Formula	Space group	experiment	Method	Volume [Å^3/atom]
MgCu2SiS4	I-42m	MgCu2SiS4 (Pmn21): volume = 18.83 Å³/atom (293 K, diffraction)	mBEEF	18.7
NaLiBe2Bi2	P-3m1, trigonal	-	GGA-PBEsol	20.8